According to LDA, SnSSe [P3m1] (in the PtSSe lattice) has a calculated band gap of 0.00 eV. As measured, SnSSe (alloy, P-3m1) has a band gap of 1.59 eV (nanostructure, diffuse reflectance).
At the PW91 level, InAl3O6 [Cm] (ε_biax = -0.5% in the (001) plane) shows a calculated band gap of 3.11 eV.
At the PBE level, LaLuAl2O6 [Imm2] (ε_biax = -1.5% in the (100) plane) shows a calculated band gap of 4.42 eV.
At the HSE06@PBE level, SnSiO4 [C2/c] shows a calculated band gap of 4.43 eV.
At the revPBE level, Pt2Ir2GeSi3 [Pm] shows a calculated band gap of 0.00 eV.
According to revTPSS, Ta3Mo3Al2C4 [P3m1] has a calculated band gap of 0.00 eV.
According to LDA, MnFe4Co3 [Pm] (-1% uniaxial strain parallel to [001]) has a calculated band gap of 0.00 eV.
According to HSE06+D3(BJ)-ATM, Y2InN3 [P-3m1] has a calculated band gap of 2.33 eV.
At the r2SCAN+D3(BJ) level, ZrReS2Te2 [P-6m2] (under 1.5 GPa) shows a calculated band gap of 0.00 eV.
At the RPBE level, BaSnTi2O6 [Imm2] shows a calculated band gap of 1.50 eV.
According to r2SCAN, Co2AgAu [P-6m2] has a calculated band gap of 0.00 eV.
According to PBEsol+U, Ca2TiPbO6 [Amm2] has a calculated band gap of 1.05 eV.
At the PBE level, NaAgO [I4/mmm] (+1% uniaxial strain along [001]) shows a calculated band gap of 1.28 eV.
According to r2SCAN, SnGeSiN4 [Cm] has a calculated band gap of 1.61 eV.
At the PBEsol level, ZrNi [P4/nmm] (at 7.5 GPa) shows a calculated band gap of 0.00 eV. In experiments on ZrNi (CrB type, Cmcm) at ambient pressure, the band gap is 0 eV (a metal, no gap).
According to GW (G0W0 from PBE), GaAl3As4 [Amm2] has a calculated band gap of 1.89 eV. When Ga0.25Al0.75As (alloy, F-43m) is measured, the band gap is 2.0 eV (300 K, indirect, Schottky barrier photoresponse).
At the HSE06 level, SrCaMg4Sb4 [P2/m] shows a calculated band gap of 1.36 eV.
According to LDA, K2TaNbO6 [P4/mmm] (+3.6% shear, axes [001] and [100]) has a calculated band gap of 1.58 eV. In the lab, unstrained KTa0.5Nb0.5O3 (alloy) shows a band gap of 3.6 eV.
At the r2SCAN+rVV10 level, NbWSn2S8 [P3m1] (under 6 GPa) shows a calculated band gap of 0.00 eV.
According to HSE06@PBE, MgCd2ZnS4 [P3m1] has a calculated band gap of 2.68 eV.
According to HSE06@PBE, SiC (carborundum) [P-6m2] (+3.6% biaxial strain in (0001), no Poisson relaxation) has a calculated band gap of 2.02 eV. When unstrained SiC (4H, P63mc) is measured, the band gap is 3.26 eV (300 K).
According to PW91, Ti2PtNiSi4 [Pm] (-1.6% biaxial strain in the (001) plane) has a calculated band gap of 0.00 eV.
At the PBEsol level, CdMgGa4O8 [F-43m] (ε_biax = -2% in the (001) plane) shows a calculated band gap of 2.31 eV.
According to PBE, Fe4SnGe7 [Amm2] (ε_biax = +1% in the (100) plane) has a calculated band gap of 0.00 eV.